First-principles data

Calculations on BaO<sub>8</sub>P<sub>2</sub>Sn (P-3m1, trigonal) with PET-OMat-S (machine-learned potential) yield an incompressibility of 68 GPa.
Calculations on ScPb2TaS6 (Fm-3m) with PET-OMAD-S (machine-learned potential) yield a ΔH<sub>f</sub> of -0.82 eV/atom.
With PET-OMAD-S (machine-learned potential), we obtain for In4GaAlSb6 (P3m1) a mean atomic volume of 32.6 A^3/atom.
With DFT (PBE), we obtain for CHfOSr (R3m, rhombohedral) a lattice parameter along the a axis of 3.429 angstrom, a cell parameter along the c axis of 17.88 angstrom, a crystal density of 8.050 g/cm3, an average nearest-neighbor distance ⟨d<sub>NN</sub>⟩ of 2.363 angstrom, a shortest Hf–neighbor distance in the first coordination shell of 2.222 angstrom and a largest Hf–ligand distance in the first coordination shell of 2.442 angstrom.
Calculations on C<sub>2</sub>MoTa (P4/mmm, tetragonal) with DFT (PBE) yield a D(E) averaged from about 0.2 eV below to about 0.2 eV above E<sub>F</sub> of 0.463 states/eV per atom, a Fermi velocity averaged over the Fermi surface of 6.871 10⁵ m/s, a Voigt–Reuss–Hill shear modulus of 205.9 GPa, an E<sub>Hill</sub> of 512.2 GPa, a C<sub>11</sub> of 601.9 GPa and a C<sub>12</sub> of 282.9 GPa.
Calculations on CoTe (P63/mmc) with DFT (LDA) yield a mean atomic volume of 16.8 A^3/atom.
With DFT (PBEsol), we obtain for wurtzite AgBr (P63mc) a calculated electronic band gap of 0.91 eV. When AgBr (Fm-3m) is measured, the band gap is 2.5 eV (powder, UV-vis diffuse reflectance).
With SCAN, we obtain for δ′-niobium nitride (-3% biaxial strain in the (10-10) plane, other dimensions held) a D(E) averaged from about 0.2 eV below to about 0.2 eV above E<sub>F</sub> of 0.166 states/eV per atom, a Fermi velocity averaged over the Fermi surface of 5.380 10⁵ m/s, a total energy per atom referenced to zero strain of 51.39 meV per atom and a ⟨σ<sub>∥</sub>⟩ (tension positive) of -28.11 GPa.
With DFT (PBEsol), we obtain for A15 Nb3Ga (Pm-3n) a ΔH<sub>f</sub> of -0.21 eV/atom.
With DFT (PBEsol), we obtain for Cd<sub>4</sub>Se<sub>3</sub>Te (P3m1, trigonal) (+1.5% uniaxial strain along [0001]) (remark: without LO-TO splitting) an ω<sub>max</sub>(Γ) of 190 cm-1.
Calculations on ZnSiN<sub>2</sub> (zinc silicon nitride) (R-3m, rhombohedral) with DFT (LDA) yield a C<sub>13</sub> of 107.7 GPa, a C<sub>33</sub> of 531.2 GPa, a C<sub>44</sub> of 65.52 GPa, a polycrystalline Poisson's ratio ν (Hill average) of 0.288, a longitudinal sound velocity v<sub>l</sub> (polycrystalline) of 8.519 km s⁻¹ and a transverse elastic wave velocity in the polycrystal of 4.652 km s⁻¹.
With DFT (PBEsol), we obtain for AlGaN<sub>2</sub> (P3m1, trigonal) (P3m1 order with 50% unlike pairs) a mean atomic volume of 10.9 A^3/atom.
With DFT (PBEsol), we obtain for GeMg<sub>2</sub>N<sub>4</sub>Sn (Pc, monoclinic) (+2% biaxial strain in the (001) plane) an electron band mass of 0.19 mₑ.
Calculations on MoReS4 (C2/m) (-2% uniaxial strain along [001]) with r2SCAN+D3(BJ) yield a mean atomic volume of 17.5 A^3/atom.
Calculations on Co<sub>8</sub>NbTi<sub>3</sub> (P-4m2, tetragonal) with PET-OMat-S (machine-learned potential) (remark: without LO-TO splitting) yield an ω<sub>max</sub>(Γ) of 361 cm-1.
With mBJ, we obtain for Mg3Zn5O8 (P3m1) (P3m1 order with 25% unlike pairs) a calculated lowest direct band-gap energy E<sub>dir</sub> of 3.112 eV.